Simulation summary

Crystal & Symmetry & Case & Theory & Remark & Result & experiment \\
\hline
Sc2AsTe & R-3m & +2% uniaxial strain along [11-20] & BEEF-vdW & - & cell volume per atom 24 Å^3/atom & - \\
CdBe4SSe4 & R3m & - & r2SCAN & - & hole effective mass m$_h$* harmonically averaged over directions 0.547 m_e & - \\
Y$_2$MnZn$_4$Ga$_3$ & P-4m2, #115 & - & r2SCAN & - & density 6.471 g/cm3; mean nearest-neighbor separation 2.595 Å; cell parameter a 4.087 Å; lattice parameter c 10.80 Å; mean bond length between the Mn site and its 4 nearest neighbours 2.550 Å & - \\
marcasite-type RuN$_2$ & - & - & HSE06 & - & average DOS within approximately ±0.2 eV of the Fermi level 0.203 states/eV per atom & - \\
CaPbSn$_2$O$_6$ & Pmm2, #25 & - & HSE06@PBE & - & computed minimum direct band gap 4.013 eV & - \\
C$_{10}$H$_6$Te$_2$ & P-1, #2 & - & M05-2X & - & computed E$_{gap}$ 5.1 eV & - \\
Rb$_2$Pt$_3$S$_4$ & Fmmm, #69 & (001) plane strained biaxially by -2% & MACE-MPA-0 (machine-learned potential) & doubtful: it relaxed to a cell whose proportions differ from the given one's by over 8% & cell volume per atom 26 Å^3/atom & unstrained Rb2Pt3S4 (Fmmm): volume = 25.59 Å³/atom (diffraction) \\
MnIr$_3$Pd & Imm2, #44 & at the lattice parameters of MnCo$_3$Pd & PBEsol+DMFT & - & long-time d-shell moment in the paramagnet (maximum over sites) 0.622 Bohr magnetons; max. instantaneous d moment 2.051 Bohr magnetons; mass enhancement m*/m 1.300 & - \\
epsilon-Fe & - & +3% axial strain along [1-100] at fixed cross-section & HSEsol & - & average DOS within approximately ±0.2 eV of the Fermi level 0.818 states/eV per atom; average band velocity magnitude at E$_F$ 5.165 10⁵ m/s; E$_{strain}$ 17.67 meV atom⁻¹; uniaxial stress (tension positive) 18.95 GPa & - \\
SrCoAl2 & Cmcm & - & SCAN+rVV10 & - & average DOS within approximately ±0.2 eV of the Fermi level 0.608 states/eV per atom & - \\
Mn$_3$Al$_4$ & I4/mmm, #139 & - & PET-OMat-S (machine-learned potential) & - & G$_H$ 77.24 GPa; E$_{Hill}$ 194.8 GPa; elastic stiffness constant C$_{11}$ 187.3 GPa; elastic stiffness constant C$_{12}$ 141.4 GPa; elastic stiffness constant C$_{13}$ 100.5 GPa; elastic stiffness constant C$_{33}$ 173.8 GPa & - \\
In$_2$HfCl$_6$ & P-3m1, #164 & - & SCAN+rVV10 & - & average electron effective mass 0.76 m_e & - \\
C$_{11}$H$_{20}$N$_2$Se$_3$ & P1, #1 & - & rVV10 & - & density 1.859 g/cm3; mean nearest-neighbor separation 1.194 Å; cell parameter a 6.229 Å; unit cell dimension b 7.860 Å; lattice parameter c 8.274 Å; mean radius of the first coordination shell around the selenium site 1.838 Å & - \\
Ba$_2$AgAuIn & Imm2, #44 & - & PBEsol & - & cell volume per atom 30 Å^3/atom & - \\
BaAu$_2$Si & P6$_3$/mmc, #194 & - & TM & doubtful: it includes the strain energy of another functional's geometry & enthalpy of formation -0.4 eV per atom & - \\
ZrTiVN$_3$ & P3m1, #156 & - & r2SCAN & - & cell parameter a 3.067 Å; lattice parameter c 7.421 Å; density 6.372 g/cm3; mean nearest-neighbor separation 2.136 Å; shortest N–X distance (X in the first shell) 2.103 Å; maximum first-shell N–neighbour separation r$_{max}$ 2.252 Å & - \\